First-principles data

CaLaCo2Si4 in Amm2 / GGA-PBEsol / volume 16.9 A^3/atom
HgIn4Sb4Te in R3m, rhombohedral / MACE-MPA-0 (machine-learned potential) / volume 36.4 A^3/atom
hexagonal Na2CO3, -1.5% isotropic strain within the (0001) plane / LDA / volume 11.3 A^3/atom; vs measured: unstrained Na2CO3 (C2/m): volume 11.56 Å³/atom (295 K, diffraction)
Ne in Fm-3m, cubic / LDA / volume 14.1 A^3/atom
ordered ScTa0.5Nb0.5O4 in Pnc2, orthorhombic, P = 12 GPa / r²SCAN / volume 11.1 A^3/atom
Mg3Ag2P2Se in P4/mmm, tetragonal / r²SCAN / volume 18.6 A^3/atom
MgCu5 in P-62m / MACE-MPA-0 (machine-learned potential) / volume 13.0 A^3/atom
N in Cmcm, orthorhombic, P = 3 GPa / r²SCAN+D3(BJ) / volume 14.8 A^3/atom
VCrPt6 in P4/mmm, tetragonal, +0.75% isotropic strain within the (001) plane / MACE-MPA-0 (machine-learned potential) / volume 15.2 A^3/atom
Pb3S2Te in P-3m1, trigonal, P3m1 site ordering, fraction of unlike pairs = 33% / MACE-MPA-0 (machine-learned potential) / volume 29.9 A^3/atom
Ga2SiO5 in Pnma, orthorhombic / GFN1-xTB (tight binding) / volume 12.2 A^3/atom
wurtz-kesterite Ag2ZnSiS4, under uniaxial strain of +1% in the [001] direction / MACE-MPA-0 (machine-learned potential) / volume 21.5 A^3/atom